Simulation summary

## lithium nitrate (space group R-3c), +0.5% uniaxial strain along [11-20]
DFT-PBEsol results
min. optical phonon freq. at Γ (imag. as negative): 130.1 1/cm
mean electronic dielectric constant ε_∞: 2.710
directionally averaged long-wavelength refractive index: 1.646
expt.: unstrained LiNO3 (R-3c): refractive index = 1.429 (powder, at 589 nm, along c, grain immersion in white light)

## YZr (space group P-6m2)
DFT-PBEsol results
volume: 26.0 Å3/atom

## CuIn4AuSn4 (space group C2)
PBE+D3 results
remark: doubtful: it includes the strain energy of another functional's geometry
formation energy: -0.04 eV atom⁻¹

## IrPt2NiSi4 (space group Pm)
DFT (LDA) results
DOS near E_F (about ±0.2 eV): 0.263 states/eV per atom